{"compound": "ordered LaZnAs0.5P0.5", "space_group": "#12", "method": "DFT (LDA)", "remark": "doubtful: it includes the strain energy of another functional's geometry", "formation energy [eV/atom]": -0.89}
{"compound": "Sc4IrZn3", "space_group": "#123", "method": "BEEF-vdW", "formation energy [eV/atom]": -0.56}
{"compound": "La2CuGeAl6", "space_group": "#99", "method": "DFT (r2SCAN)", "formation energy [eV/atom]": -0.47}
{"compound": "Mg2LaCu2", "space_group": "#139", "method": "DFT-PBEsol", "formation energy [eV/atom]": -0.11}
{"compound": "CaZn4O5", "space_group": "#139", "method": "DFT-PBEsol", "formation energy [eV/atom]": -1.65}
{"compound": "ordered Cd0.25Hg0.25Zn0.5S", "space_group": "#38", "method": "PET-OMat-S (machine-learned potential)", "formation energy [eV/atom]": -0.58}
{"compound": "SrSi", "space_group": "#62", "method": "DFT (r2SCAN)", "formation energy [eV/atom]": -0.54, "measured": "SrSi (Cmcm): formation enthalpy = -103.4 kJ/mol (powder, 298 K, Knudsen effusion mass spectrometry and weight loss)"}
{"compound": "V6AlSn", "space_group": "#200", "method": "r2SCAN+rVV10", "remark": "doubtful: it includes the strain energy of another functional's geometry", "formation energy [eV/atom]": -0.13}
{"compound": "Zr3Mg", "space_group": "#47", "method": "hybrid DFT (HSE06)", "formation energy [eV/atom]": 0.07}
{"compound": "BaAu3Si", "space_group": "#107", "method": "optB86b-vdW", "remark": "doubtful: it includes the strain energy of another functional's geometry", "formation energy [eV/atom]": -0.56}
{"compound": "YPt2Au3", "space_group": "#44", "method": "r2SCAN+SOC", "formation energy [eV/atom]": -0.64}
{"compound": "VP2", "space_group": "C2/m", "method": "hybrid DFT (HSE06)", "remark": "doubtful: it includes the strain energy of another functional's geometry", "formation energy [eV/atom]": -0.74}